formula & symmetry & system & experiment & functional & remark & ΔE_f [eV atom⁻¹] \\
\hline
Pb2ZrTiO6 & Fm-3m & - & - & MACE-MPA-0 (machine-learned potential) & - & -2.49 \\
ZrMg4Sr & P-6m2 & - & - & SevenNet-l3i5 (machine-learned potential) & - & 0.07 \\
MnNbC2 & Amm2 & - & - & PW91 & doubtful: it includes the strain energy of another functional's geometry & 0.41 \\
PbSnBa2O6 & P4/mmm & - & - & vdW-DF-cx & - & -2.15 \\
VTa3S10 & Pm & - & - & r²SCAN & doubtful: it includes the strain energy of another functional's geometry & -0.80 \\
ordered AuAg2Cl2.5Br0.5 & P3m1 & - & - & GGA-PBE & - & -0.28 \\
Zr5C2O3 & R-3m & - & - & DFT-LDA & - & -2.10 \\
FeGe2 & P4/mmm & - & - & MACE-MPA-0 (machine-learned potential) & - & -0.04 \\
TiNi austenite & - & - & formation enthalpy -67 kJ/mol (B2) & GGA-PBEsol & - & -0.36 \\
HfZrO4 & Pmmn & - & - & r2SCAN+D3(BJ)-ATM & - & -3.77 \\
HfAl2BaO6 & P4/mmm & - & - & MACE-MPA-0 (machine-learned potential) & - & -2.97 \\
VTaO5 & Cmmm & - & - & LAK & doubtful: it includes the strain energy of another functional's geometry & -2.64 \\
rhombohedral YOF & R-3m & started as C2/m & formation enthalpy -1235 kJ/mol (powder, 298 K, oxide melt drop solution calorimetry) & r²SCAN & - & -4.26 \\
LuTe & P6_3/mmc & - & - & PET-MAD-S 1.6 (machine-learned potential) & doubtful: it relaxed to a cell whose proportions differ from the given one's by over 8% & -1.30 \\
In3NPAs & P3m1 & - & - & PET-OMat-S (machine-learned potential) & - & 0.03 \\
AlGa3In2As6 & P3m1 & - & - & GGA-PBE & - & -0.30 \\
Sn2CuSbBr8 & P4mm & - & - & PET-MAD-S 1.6 (machine-learned potential) & doubtful: it includes the strain energy of another functional's geometry & -0.55 \\
CrTi4N5 & Immm & - & - & SevenNet-0 (machine-learned potential) & - & -1.50 \\
ordered Zr0.5Ti0.5Si0.5Ge0.5 & Pmm2 & - & - & DFT-LDA & doubtful: it includes the strain energy of another functional's geometry & -0.57 \\
SnCu2Ag & F-43m & - & - & DFT-LDA & - & 0.13 \\
ordered LaAl0.5Ga0.5S3 & P4/mmm & - & - & MACE-MPA-0 (machine-learned potential) & - & -1.25 \\
AlYN2 & P3m1 & - & - & GGA-PBE & - & -1.22 \\
WMoSe4 & P-6m2 & - & - & rVV10 & - & -0.53 \\
Tl3NSe3 & R3m & - & - & r²SCAN & - & 0.05 \\
ordered HfVGe0.5Si0.5 & P4mm & - & - & PET-OMat-S (machine-learned potential) & - & -0.67 \\
Y2NBr3 & Ibam & - & - & GGA-PBEsol & - & -1.98 \\
Hf3P2S3 & P-62m & - & - & SevenNet-l3i5 (machine-learned potential) & - & -1.13 \\
Sb4NCl & P3m1 & - & - & rev-vdW-DF2 & - & 0.15 \\
Rb2ZnPtCl6 & P-3m1 & - & - & r²SCAN & doubtful: a missing or small moment may come from starting with too little spin, or none & -1.33 \\
LaMnSi & P4/nmm & spins ferromagnetic & - & DFT-LDA & doubtful: it includes the strain energy of another functional's geometry & -0.46 \\
BaGe2P2 & I4/mmm & - & - & RPBE & doubtful: it includes the strain energy of another functional's geometry & -0.23 \\
O3-TiLiS2 & - & - & - & GGA-PBEsol & - & -1.49 \\